First-principles data

trigonal Al3Ga5S2Se6 (P3m1, #156), +2% biaxial strain parallel to (0001)
functional: SevenNet-0+D3(BJ) (machine-learned potential)
volume: 24.8 Å³ per atom

cubic CTa
functional: PBEsol
volume: 11.0 Å³ per atom
measured: volume = 11.04 Å³/atom (diffraction)

trigonal AsIn3P2 (P3m1, #156), -2% biaxial strain parallel to (0001)
functional: SevenNet-0 (machine-learned potential)
volume: 26.7 Å³ per atom

hexagonal O3Y2 (P-3m1, #164)
functional: LDA
volume: 12.8 Å³ per atom
measured: O3Y2 (Ia-3): volume = 15.07 Å³/atom (298 K, diffraction)

monoclinic Si4TiZr (C2/m, #12), -0.8% biaxial strain parallel to (100)
functional: PBEsol
volume: 15.0 Å³ per atom

rocksalt ClRb
functional: PET-OMat-S (machine-learned potential)
volume: 37.6 Å³ per atom
measured: volume = 35.63 Å³/atom (diffraction)

orthorhombic GaIn2SeTe2 (Immm, #71), ε_[010] = -3%, uniaxial
functional: PBEsol
volume: 25.8 Å³ per atom

orthorhombic HfO6Sr2Ti (Pmm2, #25), -1.5% biaxial strain parallel to (100)
functional: PBEsol
volume: 12.6 Å³ per atom